First-principles data

PtNiCo$_3$ in P3m1 / SevenNet-0 (machine-learned potential) / volume: 13.0 Å³ per atom
MgGeSi2P4 in I-4 / DFT-PBEsol / lattice constant a: 5.889 Å / lattice constant c: 9.266 Å / density: 2.863 g/cm³ / mean distance to the nearest neighbour: 2.322 Å
LiLa$_4$CuO$_8$ in Cmmm / SevenNet-0+D3(BJ) (machine-learned potential) / volume: 12.9 Å³ per atom [experimental value: volume 12.96 Å³/atom (diffraction)]
GaAlPSb in P3m1 / PBE+D3 / volume: 25.0 Å³ per atom
AuCuSn$_2$ in Pnnm / PBE+D3(BJ) / volume: 21.0 Å³ per atom
PdFe in R$\bar{3}$m, at the lattice parameters of NiFe / DFT-PBEsol / mean distance to the nearest neighbour: 2.470 Å / mean distance from the Pd site to its 12 nearest neighbours: 2.477 Å
Rb$_2$PbClF$_6$ in Fm$\bar{3}$m / DFT-PBEsol / lowest optical phonon at the zone centre (negative if imaginary): -74.57 cm⁻¹
Sr$_2$HfSnO$_6$ in I4/m / DFT-HSE06 / calculated band gap: 5.94 eV
GaAlB$_2$N$_4$ in P3m1, biaxial ε$_∥$ = +1.5%, (0001) plane / HSE06@PBE / calculated band gap: 4.46 eV
Ga$_4$NPAs$_2$ in I$\bar{4}$ / DFT-PBEsol / calculated band gap: 0.42 eV
CoCu in P3m1, biaxial ε$_∥$ = +1.5%, (0001) plane / WC / net magnetic moment: 0.80 μB per atom
Mn$_5$Fe$_3$ in I4/mmm / MEAM (force field) / volume: 12.2 Å³ per atom